DFT results

When AlGa3P4 (P-43m, cubic) (-3% isotropic strain within the (001) plane) is calculated with HSE06@PBE, the theoretical bandgap energy is 1.94 eV.
Experiment gives unstrained LiNbO3 (R3c) a band gap of 4.0 eV (approximate). When LiNbO3 (lithium niobate) (P4mm, tetragonal) ([001], [110] shear strain component = +2.25%) is calculated with GW (G0W0 from PBE), the theoretical bandgap energy is 3.38 eV.
In the lab, Se (P3121) shows a highest zone-centre phonon of 236 cm⁻¹ (chain-structured selenium, powder, Raman spectroscopy). When Se (P3121) is calculated with optB88-vdW (remark: without LO-TO splitting), the highest phonon wavenumber at q = 0 (without LO–TO splitting) is 196 cm-1.
We ran GGA-PBE on Al5CuNiPt2 (P3m1, trigonal) and found that its density of electronic states g(E) within roughly 0.2 eV on either side of the Fermi level is 0.526 states/eV per atom.
When AlBN3Sc (P3m1, trigonal) is calculated with GW (G0W0 from PBE), the theoretical bandgap energy is 3.90 eV.
When Ge2SbSe5V (P3m1, trigonal) is calculated with DFT-LDA, the heat of formation is -0.29 eV atom⁻¹.
When Fe13Mn3 (P4/mmm, tetragonal) is calculated with MACE-MPA-0 (machine-learned potential), the volume is 11.5 Å³ per atom.
When NSn2 (I4_1/amd, tetragonal) is calculated with PBE+D3(BJ), the density of electronic states g(E) within roughly 0.2 eV on either side of the Fermi level is 0.440 states/eV per atom.
When LiNbO6RbTa (R3m, rhombohedral) is calculated with MACE-MPA-0+D3(BJ) (machine-learned potential), the lowest Γ-point phonon frequency excluding acoustic modes (imaginary reported as negative) is -45.47 cm-1.
We ran GGA-PBE on NbO8Ti2V (C2/m, monoclinic) (pressure: 3 GPa) and found that its volume is 10.8 Å³ per atom.
As measured, unstrained ScAlO3 (Pnma) has a volume of 9.30 Å³/atom (283 K, diffraction). When ScAlO3 (scandium aluminate) (Cm, monoclinic) (+2% isotropic strain within the (100) plane) is calculated with SevenNet-l3i5+D3(BJ) (machine-learned potential), the volume is 11.3 Å³ per atom.
When Al2GaInN12Sc8 (P-1, triclinic) (-4.5% biaxial (001) strain at constant perpendicular cell length) is calculated with GGA-PBE (remark: doubtful), the εs is 36.5.
When CoIrNiSi6 (I4mm, tetragonal) (-3% isotropic strain within the (001) plane) is calculated with GGA-PBE, the strain perpendicular to the (001) plane is 3.979 %.
We ran GGA-PBEsol on S4SeZn5 (R3m, rhombohedral) (pressure: 6 GPa) and found that its volumetric change is -6.559 %.
We ran GGA-PBE on Au3Cu4InSn4 (P4mm, tetragonal) (+0.8% isotropic strain within the (001) plane) and found that its strain perpendicular to the (001) plane is -0.630 %.
When CHf2N (C2/m, monoclinic) (C2/m configuration) is calculated with revTPSS (remark: doubtful: it includes the strain energy of another functional's geometry), the heat of formation is -1.55 eV atom⁻¹.
When Mo3S8W (Cm, monoclinic) (+2% strain applied along the [010] axis) is calculated with HSE06@PBE, the theoretical minimum direct energy gap is 1.774 eV.
We ran TPSS on Ti (P6/mmm) (remark: doubtful: it includes the strain energy of another functional's geometry) and found that its energy with respect to the hexagonal close-packed structure is -9.37 meV/atom.
We ran r2SCAN+D3(BJ) on AlAs2In (P-3m1, trigonal) (same cell size and shape as GaAlAs2) and found that its density of electronic states g(E) within roughly 0.2 eV on either side of the Fermi level is 0.236 states/eV per atom and its average band velocity magnitude at EF is 6.591 10⁵ m/s.
We ran SevenNet-0 (machine-learned potential) on RuCuZn4 (P6/mmm) and found that its elastic constant C44 is 19.90 GPa.
When a sheet of HfMoSe2Te2 is calculated with GGA-PBE, the mean nearest-neighbour (NN) spacing is 2.668 Å, the z_max − z_min of the atomic positions is 3.841 Å, the lattice parameter a is 3.615 Å, the lattice parameter b is 6.240 Å and the average nearest-neighbor distance at the 6-coordinate Mo site is 2.659 Å.
We ran GGA-PBEsol on Al2AsP (R3m, rhombohedral) and found that its polycrystalline transverse sound velocity is 3.724 km/s and its Debye temperature from elastic wave velocities is 442.8 K.
When SnS1.25Se0.75 (alloy, P-3m1) is measured, the optical gap is 1.71 eV (300 K, piezoreflectance). When S5Se3Sn4 (Cm, monoclinic) (Cm-type order, 46% pairs of dissimilar atoms) is calculated with r2SCAN+D3(BJ), the theoretical bandgap energy is 1.05 eV.
We ran GGA-PBEsol on Pb2ZrTiO6 (PZT 50/50) (Pmm2, orthorhombic) (pressure: 10 GPa) and found that its theoretical bandgap energy is 2.26 eV.
We ran RPBE on GeSn (P6_3/mmc, hexagonal) (remark: doubtful: it relaxed to a cell whose proportions differ from the given one's by over 8%) and found that its volume is 25.9 Å³ per atom.
When HfO6Si2 (C222, orthorhombic) (pressure: 3 GPa) is calculated with GGA-PBE, the theoretical bandgap energy is 5.09 eV.
We ran PET-OMat-S (machine-learned potential) on Mo4SSeTe6 (P3m1) (remark: doubtful: it includes the strain energy of another functional's geometry) and found that its heat of formation is -0.37 eV atom⁻¹.
When As2FeLi2O7 (P-1, triclinic) is calculated with r²SCAN, the magnetic moment is 0.33 μB/atom.
As measured, InP (F-43m) has a highest zone-centre phonon of 304 cm⁻¹ (at room temperature, by Raman scattering, on a single crystal). When zinc-blende indium phosphide (-3% strain applied along the [110] axis) is calculated with PET-OMat-S (machine-learned potential) (remark: without LO-TO splitting), the highest phonon wavenumber at q = 0 (without LO–TO splitting) is 292 cm-1.
We ran GGA-PBEsol on As2PbRu (R3m, rhombohedral) and found that its density of electronic states g(E) within roughly 0.2 eV on either side of the Fermi level is 0.810 states/eV per atom and its average band velocity magnitude at EF is 3.881 10⁵ m/s.
We ran MACE-MPA-0 (machine-learned potential) on Al4CoCu2Ir (Cmm2, orthorhombic) (+1.5% strain applied along the [010] axis) and found that its ΔE vs. the undeformed cell is 2.308 meV/atom and its stress along the uniaxial loading direction (positive for tension) is 3.822 GPa.
We ran GGA-PBEsol on C14 Laves phase Fe2Nb (P6_3/mmc, hexagonal) (remark: doubtful) and found that its density of electronic states g(E) within roughly 0.4 eV on either side of the Fermi level is 1.301 states/eV per atom and its maximum local spin moment is 0.870 μB.